Calculated properties

Compound & Space group & System & Theory & Formation energy from the elements [eV per atom] & lab value \\
\hline
Be2Tl3Br11 & No. 5 & - & r²SCAN+rVV10 & -0.78 & - \\
Fe3Sr3O8 & No. 47 & - & r2SCAN meta-GGA & -2.32 & - \\
PdNaRbH2 & No. 129 & - & HSE06 hybrid DFT & -0.27 & - \\
SnTc2Zr & No. 225 & - & r2SCAN meta-GGA & -0.24 & - \\
lanarkite-type MoPb2O5 & - & - & r²SCAN+rVV10 & -1.81 & formation enthalpy -1274 kJ/mol (298.15 K, solution calorimetry) \\
CdBaCs2Sb2 & No. 26 & - & r²SCAN+rVV10 & -0.79 & - \\
Cr3TeBr4Cl3 & No. 156 & - & r²SCAN+rVV10 & -1.16 & - \\
IrLaB & No. 129 & - & DFT (PBE) & -0.53 & - \\
Gd3ScO6 & R-3 & - & r2SCAN meta-GGA & -3.76 & - \\
Cs2NaMoF6 & P-6m2 & - & r2SCAN meta-GGA & -2.86 & - \\
LiGaH4 & Cc & no spin & r2SCAN meta-GGA & -0.14 & - \\
VMnCoN3 & No. 8 & - & r2SCAN meta-GGA & -0.57 & - \\
cubic double perovskite MoMnSr2O6 & - & - & r²SCAN+U & -2.62 & - \\
Ta2BaKS6 & No. 187 & - & r²SCAN+rVV10 & -1.56 & - \\
P4N4Cl8 & I-4 & - & r²SCAN+rVV10 & -0.76 & P4N4Cl8 (phase not stated): formation enthalpy -259.2 kcal/mol, or -0.7025 eV/atom (relative to white phosphorus) \\
Ga3Ni & No. 123 & - & r2SCAN meta-GGA & -0.08 & - \\
Cs2TcF6 & P-3m1 & - & r2SCAN meta-GGA & -2.89 & - \\
TiBaO3 & No. 63 & - & r²SCANh & -3.37 & TiBaO3 (P4mm): formation enthalpy -1659.8 kJ/mol (298 K) \\
Mn6Ir2N & C2/m & - & r2SCAN meta-GGA & -0.41 & - \\
AsCl5 & R3m & - & r²SCAN+D3 & -0.60 & - \\
RuNiKF6 & No. 1 & - & r2SCAN meta-GGA & -2.27 & - \\
AgLiO2 & No. 44 & - & r²SCAN+rVV10 & -0.84 & - \\
CeBaO3 & No. 167 & treated as non-magnetic & r2SCAN meta-GGA & -3.35 & CeBaO3 (Pnma): formation enthalpy -1690 kJ/mol (298.15 K, solution calorimetry in HCl + KI) \\
MgLiBO3 & No. 15 & - & r2SCAN meta-GGA & -2.71 & - \\
AlBe2CuSe4 & No. 7 & - & r2SCAN meta-GGA & -0.83 & - \\
TaAu3Se4 & No. 215 & - & r²SCAN+rVV10 & -0.29 & - \\
NbPtIn & Pnma & - & r2SCAN meta-GGA & -0.36 & - \\
V2BO4 & No. 62 & - & r2SCAN meta-GGA & -2.57 & - \\
TiLi2F6 & No. 136 & - & r2SCAN meta-GGA & -3.51 & - \\
Na2LiVO4 & I-42m & - & r²SCAN+D3 & -2.38 & - \\
AlScSi & No. 63 & - & DFT (PBE) & -0.58 & - \\
ZnPH & No. 9 & - & r2SCAN meta-GGA & -0.14 & - \\